Simulation summary

Task: estimate the MACE-MPA-0 (machine-learned potential) result for the (101) surface plane of platinum gallium silicide (PtGaSi) [P4/nmm, tetragonal] (10.1 Å film).
Answer: surface formation energy 0.83 J m⁻²

Task: estimate the HISS result for Mo₄S₅SeTe₂ [Pm, monoclinic].
Answer: calculated widest gap in the density of states around EF 1.097 eV and calculated E_gap (HOMO-LUMO) 1.097 eV

Task: estimate the r²SCAN result for Ti₆CoNi₂Pd₃ intermetallic [Cmmm, orthorhombic].
Answer: bulk modulus B0 171 GPa

Task: estimate the HSEsol result for the (100) surface of GaSb [I-4m2] (10.9 Å film).
Answer: calculated bandgap energy 0.00 eV
In experiments on bulk GaSb (cubic, F-43m), the band gap is 0.7 eV (300 K).

Task: estimate the r²SCAN+D3(BJ) result for TeBiCl [Cmc2₁, orthorhombic].
Answer: average electron effective mass 0.22 m_0
When TeBiCl (P63mc) is measured, the electron mass is 0.2 m_e (doped, in the basal plane, Shubnikov-de Haas oscillations).

Task: estimate the vdW-DF-cx+U result for Sr2CuO3 [Immm].
Answer: electronic DOS in a window of about ±0.4 eV centered on the Fermi energy 0.128 states/eV per atom

Q: What does r²SCAN give for HfTiZr₄Ga₄ intermetallic [P4/m, tetragonal]?
A: The calculated bandgap energy is 0.00 eV.

Task: estimate the GGA-PBEsol result for a neutral La interstitial in La3CuO6 [Cmc21] (40-atom cell) (remark: doubtful: two programs disagree under PBEsol).
Answer: net μ_spin per cell 1 Bohr magnetons

Task: estimate the r²SCAN result for Cd at the In position (CdIn) (8-fold site) in La₃YIn₄ intermetallic [P4/mmm, tetragonal] (1 in 16).
Answer: substitution energy E_sub 0.44 eV

Task: estimate the r²SCAN result for the (101) surface plane of Y₅Sn₃ intermetallic [I4/mcm, tetragonal] (10.8 Å film).
Answer: electronic DOS in a window of about ±0.2 eV centered on the Fermi energy 0.913 states/eV per atom

Q: What does r²SCAN+D3(BJ)-ATM give for VPd₉Sn₂ intermetallic [P4/mmm, tetragonal]?
A: The electronic DOS in a window of about ±0.4 eV centered on the Fermi energy is 0.469 states/eV per atom, the electron spin polarization in an energy window around EF is 35.50 % and the maximum atom-resolved spin moment is 1.613 Bohr magnetons.

Task: estimate the HSE06 result for Ta at the Zr position (TaZr) in ZrIr₂ intermetallic [I4₁/amd, tetragonal] (1 in 8).
Answer: substitution energy E_sub 0.20 eV

Task: estimate the GGA-PBEsol result for the (11-20) surface of CdHgO2 [R-3m] (7.0 Å film).
Answer: surface formation energy 0.48 J m⁻²

Task: estimate the PET-OMat-S (machine-learned potential) result for Ag at the Pt position (AgPt) in FePt₂Ni₉ intermetallic [P4/mmm, tetragonal] (1 in 8).
Answer: substitution energy E_sub 1.03 eV

Q: What does BEEF-vdW give for KHfTe2 [R3m]?
A: The calculated bandgap energy is 0.00 eV.

Task: estimate the SOGGA result for NiSb₇Te₆ [C2/m, monoclinic] (close pair).
Answer: calculated E_gap (HOMO-LUMO) 0.000 eV